Simulation summary

RbPCl₆ (space group C2/m, #12) / HSE12 / calculated lowest direct bandgap: 3.856 eV / harmonic average of the effective mass of holes over crystal directions: 1.732 m_0
Al₂Ir (space group Pmmm, #47) / DFT (PBEsol) / calculated density: 9.640 g/cc / avg. NN distance r_NN: 2.611 angstrom / unit-cell parameter a: 2.908 angstrom / unit-cell parameter b: 3.542 angstrom / c: 8.234 angstrom / average of the 12 shortest interatomic distances from the Ir site: 2.718 angstrom
ScSb3S6 (space group R-3) / SevenNet-l3i5 (machine-learned potential) / B_0: 26 GPa
Ag₂HgSiS₂Te₂ (space group Fmm2, #42) / PET-OMAD-S (machine-learned potential) / ΔH_f: -0.18 eV atom⁻¹
Mo₃Al₂ (space group P4/mbm, #127) / vdW-DF-cx / mean density of states in a window of roughly ±0.2 eV centred on E_F: 0.839 states/eV per atom
TaZr₂Ge₆ (space group C222, #21) / DFT-LDA (remark: doubtful: it includes the strain energy of another functional's geometry) / ΔH_f: -0.53 eV atom⁻¹
δ-Al₃Ni₂, ε = -3% along [112̄0], all other strain components zero / DFT (PBEsol) (remark: without LO-TO splitting) / maximum zone-center phonon frequency (no LO-TO splitting): 404 cm⁻¹
Os₂B₃ (space group P6₃/mmc, #194) / DFT (r2SCAN) / mean density of states in a window of roughly ±0.2 eV centred on E_F: 0.145 states/eV per atom
ordered PbS₀.₈Te₀.₂ (space group R3̄m, #166), +2% (112̄0) biaxial strain / PBE0 / cell volume per atom: 28.8 A^3/atom
La3Y2LuSb3Bi3 (space group Cm) / MACE-MPA-0 (machine-learned potential) / cell volume per atom: 33.1 A^3/atom
YLuV₂O₈ (space group I4̄, #82) / DFT (r2SCAN) / calculated density: 5.914 g/cc / avg. NN distance r_NN: 1.824 angstrom / unit-cell parameter a: 4.999 angstrom / c: 11.10 angstrom / average of the 8 shortest interatomic distances from the Lu site: 2.329 angstrom
Sr₂Mg₂HfScAu₄ (space group C222, #21) / PET-OMat-S (machine-learned potential) / lowest optical phonon frequency at Γ (imaginary shown as negative): 50.69 cm⁻¹
ordered Mg₀.₅Cd₀.₅S₀.₇₅Te₀.₂₅ (space group Cmmm, #65) / MS-PBEl / mean density of states in a window of roughly ±0.2 eV centred on E_F: 0.083 states/eV per atom
Ag2CdGeS4 (space group I-42m), -2% uniaxial strain along [100] / DFT (r2SCAN) / calculated lowest direct bandgap: 0.938 eV [expt.: unstrained Ag2CdGeS4 (orthorhombic, Pna2_1, Pna21): band gap = 2.32 eV]
HfZr2VN4 (space group Pmmm), on the lattice of HfZr2TiN4 / hybrid DFT (HSE06) / mean density of states in a window of roughly ±0.2 eV centred on E_F: 0.182 states/eV per atom / spin polarisation of the electronic states near the Fermi level: -14.71 % / highest spin magnetic moment among all atomic sites: 2.082 μ_B
CdGa₂Se₂ (space group R3̄m, #166) / PET-OMat-S (machine-learned potential) / B_0: 13 GPa
ordered MgSiP₀.₅SbAs₀.₅ (space group C2, #5) / hybrid DFT (HSE06) / calculated energy band gap: 1.30 eV
Ga₄AlP₂Bi₃ (space group Cm, #8) / DFT (PBEsol) / ΔH_f: -0.08 eV atom⁻¹
GeS (space group P3m1, #156), +1% (0001) biaxial strain / r2SCAN+rVV10 / E(ε) − E(0): 1.385 meV/atom / average in-plane stress (tensile positive): 0.974 GPa
CrLi₈ (space group I4/mmm, #139) / DFT (PBEsol) (remark: without LO-TO splitting) / maximum zone-center phonon frequency (no LO-TO splitting): 335 cm⁻¹
ZrNi₂Sn (space group P6₃/mmc, #194), lattice parameters set to ZrNi₂Al values / DFT-LDA / mean density of states in a window of roughly ±0.2 eV centred on E_F: 0.687 states/eV per atom
WP (space group I4₁md, #109) / PET-OMat-S (machine-learned potential) / cell volume per atom: 14.7 A^3/atom [expt.: WP (Pnma): volume = 14.39 Å³/atom (diffraction)]
MoNbV₄ (space group F4̄3m, #216) / rev-vdW-DF2 (remark: doubtful: the average over energy may be far from the value at the Fermi level itself, and can even change the other way) / mean density of states in a window of roughly ±0.2 eV centred on E_F: 0.676 states/eV per atom
Hf3FeRh2 (space group P4/mmm) / hybrid DFT (HSE06) (remark: doubtful: the cell isn't fully relaxed) / ΔH_f: -0.70 eV atom⁻¹
ordered RuCuZn₁.₅Cd₀.₅ (space group Fmmm, #69), +2% (001) biaxial strain / hybrid DFT (HSE06) / lowest optical phonon frequency at Γ (imaginary shown as negative): 60.82 cm⁻¹
Si₅C (space group P6̄m2, #187), ε = -3% along [11̄00], all other strain components zero / WC / mean density of states in a window of roughly ±0.4 eV centred on E_F: 0.139 states/eV per atom
ordered Mg₀.₂₅Cd₀.₂₅Zn₀.₅O (space group P4̄2m, #111) / mBEEF / cell volume per atom: 13.0 A^3/atom
TaCo₂B₂ (space group I4/mmm, #139) / hybrid DFT (HSE06) / elastic modulus C33: 587.9 GPa / elastic modulus C44: 236.4 GPa / isotropic Poisson ratio (VRH): 0.226 / speed of sound (longitudinal, polycrystalline): 7.348 km s⁻¹ / polycrystalline transverse sound velocity: 4.370 km s⁻¹ / elastic Debye temperature θ_D: 682.8 K
CuAu-ordered AgInSe₂ (space group P4̄m2, #115) / DFT (PBEsol) / B_0: 54 GPa [expt.: AgInSe2 (chalcopyrite, I-42d): bulk modulus = 42 GPa]
Mg₂CdTeSe₂ (space group Cc, #9) / DFT (PBEsol) / static dielectric constant κ: 8.6
SrTa₂S₄O₂ (space group C2, #5) / hybrid DFT (HSE06) / ΔH_f: -1.90 eV atom⁻¹
Mg₄MoTeO₁₀ (space group Amm2, #38) / GAM / ΔH_f: -1.78 eV atom⁻¹